First-principles data

HSEsol gives the Rh₃Ni(110) surface [Pmmm] (10.8 Å thick layer) a theoretical electronic band gap of 0.00 eV. BEEF-vdW gives NiAgSe3 [C2/m] (remark: doubtful: it includes the strain energy of another functional's geometry) a ΔEf of -0.10 eV per atom. LDA predicts that the (11-20) surface of CaZrNi2Sb2 [R3m] (8.7 Å film) has an ionisation energy of 4.00 eV. HISS gives In₄GaAs₄Sb [Cm] a theoretical electronic band gap of 0.53 eV. LDA gives a nanosheet of Mg₂MnI₆ [P-31m] (1 layer thick) a conduction band minimum below the vacuum level of 4.33 eV. TM predicts that Cu2SnBr6 [R-3] (remark: doubtful: it includes the strain energy of another functional's geometry) has a ΔEf of -0.62 eV per atom. HSE06 gives the La₆AgGa(100) surface [I4/mmm] (13.3 Å thick layer) a DOS within ~0.2 eV of EF of 0.819 states/eV per atom. r2SCAN gives the (110) surface of Ru4Pt3 [I4/mmm] (5.7 Å film) a surface energy σ of 2.81 J m⁻². r2SCAN gives V_C (q = 0) in zincblende SnC (C-rich case, periodic cell with 32 atoms) an E_form of 1.50 eV. LDA gives Al₃B₃N₃SbP₂ [P31m] a theoretical electronic band gap of 0.56 eV. r2SCAN predicts that V_Fe (q = 0) (8-fold site) in Fe₈Ga [I4/mmm] (Ga-rich case, periodic cell with 27 atoms) has an E_form of 2.01 eV. r2SCAN gives Mg_Al (site 2 of 3) in ordered Ga₀.₂₅Al₀.₇₅N [P2₁] (substitution level 1/12) a theoretical largest spacing between adjacent energy levels near the Fermi level of 4.050 eV and a theoretical occupied-unoccupied gap of 0.000 eV. As measured, Ga0.25Al0.75N (alloy, P63mc) has a band gap of 5.2 eV (film, doped, 295 K, photoluminescence).